First-principles data

Within GW (G0W0 from PBE), Li2TaPO6 (#83) is found to have a calculated smallest direct gap of 4.529 eV.
BaAlBO3F2 (#190) (-1.5% biaxial strain in the (0001) plane, other dimensions held) was studied in optB88-vdW, where its calculated smallest direct gap equals 6.851 eV. Measurements on unstrained BaAlBO3F2 (P-62c) find an optical gap of 7.52 eV (UV absorption edge).
GaAlSb2 (Pmc21) (+3.6% shear strain between [100] and [010]) was studied in HSE06@PBE, where its calculated smallest direct gap equals 0.843 eV.
B1 BaS was studied in HSE06@PBE, where its calculated smallest direct gap equals 3.191 eV. In the lab, it shows a smallest direct gap of 3.94 eV (NaCl structure, 2 K, at X).
Within HSE06@PBE, InGa2N3 (#186) (+2% uniaxial strain along [11-20]) is found to have a calculated smallest direct gap of 1.579 eV.
SnO (#36) was studied in r2SCAN+rVV10, where its calculated smallest direct gap equals 1.928 eV. Experiment gives SnO (P4/nmm) a smallest direct gap of 2.5 eV.
Within PBEsol, an ultrathin sheet of CuInP2Se6 is found to have a calculated smallest direct gap of 0.580 eV.
WMoSe4 (P-6m2) (+0.75% biaxial strain in the (0001) plane) was studied in TASK, where its calculated smallest direct gap equals 1.406 eV. Measurements on unstrained WMoSe4 (alloy, P63/mmc) find a smallest direct gap of 1.6 eV (80 K, reflectance).
ferroelectric LiNbO3 (#161) (+6.75% shear strain between [1-100] and [0001]) was studied in PBEsol, where its calculated smallest direct gap equals 3.331 eV. Measurements on unstrained LiNbO3 (R3c) find a smallest direct gap of 3.8 eV (single crystal, optical absorption).
YSi2TaO8 (#119) (+2% uniaxial strain along [100]) was studied in r2SCAN, where its calculated smallest direct gap equals 3.827 eV.
Ba2SrTi3O9 (#156) was studied in PBE, where its calculated smallest direct gap equals 2.621 eV.
ScPb2NbO6 (#123) (on the lattice of LuPb2NbO6) was studied in SCAN, where its calculated smallest direct gap equals 1.893 eV. When unstrained ScPb2NbO6 (alloy, Pm-3m) is measured, the band gap is 3.2 eV (optical absorption edge).
Within PBE, WMoS4 (#187) (at 6 GPa) is found to have a calculated smallest direct gap of 1.677 eV. In experiments on Mo0.5W0.5S2 (alloy, P63/mmc) at ambient pressure, the smallest direct gap is 1.86 eV (300 K, A exciton transition energy, exciton binding not added).
Within GW (G0W0 from PBE), ScAlN2 (#123) (+1% biaxial strain in the (001) plane) is found to have a calculated smallest direct gap of 1.786 eV.
Sc2InGaSe6 (#146) (+1% biaxial strain in the (0001) plane) was studied in r2SCAN, where its calculated smallest direct gap equals 1.278 eV.
Within r2SCAN, Cs2LiSbI6 (Fm-3m) (-1.5% biaxial strain in the (001) plane) is found to have a calculated smallest direct gap of 2.423 eV.
α-ZnAl2S4 was studied in LDA, where its calculated smallest direct gap equals 2.345 eV.
cubic CdTe (+2.4% uniaxial strain along [110]) was studied in PBE0, where its calculated smallest direct gap equals 1.876 eV. In experiments on unstrained CdTe (F-43m), the band gap is 1.5 eV (bulk).
Within HSE06@PBE, CdZnGe2O6 (#146) (on the lattice of CdZnSn2O6) is found to have a calculated smallest direct gap of 2.504 eV.
MgZnO2 (#115) (at 8 GPa) was studied in GW (G0W0 from PBE), where its calculated smallest direct gap equals 3.958 eV. In the lab, MgZnO2 (alloy, P63mc) shows a band gap of 4.5 eV (film).
matlockite-type YOCl (+1.5% biaxial strain in the (110) plane) was studied in HSE06@PBE, where its calculated smallest direct gap equals 6.681 eV.
PbSnO2 (#99) was studied in r2SCAN, where its calculated smallest direct gap equals 2.162 eV.
HfSn3O8 (#47) (+0.75% shear strain between [100] and [001]) was studied in HSE06@PBE, where its calculated smallest direct gap equals 3.045 eV.
Si2N2O (Cmc21) (+2% uniaxial strain along [100]) was studied in HSE06, where its calculated smallest direct gap equals 6.258 eV.
SnGe7S2Se6 (#6) (-0.8% biaxial strain in the (001) plane) was studied in PBE0@PBE, where its calculated smallest direct gap equals 1.828 eV.
Within rVV10, 2H-WSe2 is found to have a calculated smallest direct gap of 1.397 eV. When it is measured, the smallest direct gap is 1.69 eV (as the energy of the A exciton, extrapolated to 0 K, by reflectance contrast spectroscopy, on a flake 20 nm thick).
Na2TiWO6 (#146) (-0.5% uniaxial strain along [11-20]) was studied in PBEsol, where its calculated smallest direct gap equals 2.090 eV.
Within r2SCAN, Cu3PSe4 (Pmn21) (-1% biaxial strain in the (100) plane) is found to have a calculated smallest direct gap of 0.390 eV. In experiments on unstrained Cu3PSe4 (Pmn21), the band gap is 1.35 eV (optical band gap).
K2TaNbO6 (#38) (-0.75% biaxial strain in the (001) plane) was studied in HSE06, where its calculated smallest direct gap equals 3.308 eV.
Al2AsP (#156) was studied in GW (G0W0 from PBE), where its calculated smallest direct gap equals 2.660 eV.
BaSrO2 (#166) was studied in HSE06@PBE, where its calculated smallest direct gap equals 4.003 eV.
HfZrO4 (#115) (at 3 GPa) was studied in LDA, where its calculated smallest direct gap equals 4.292 eV.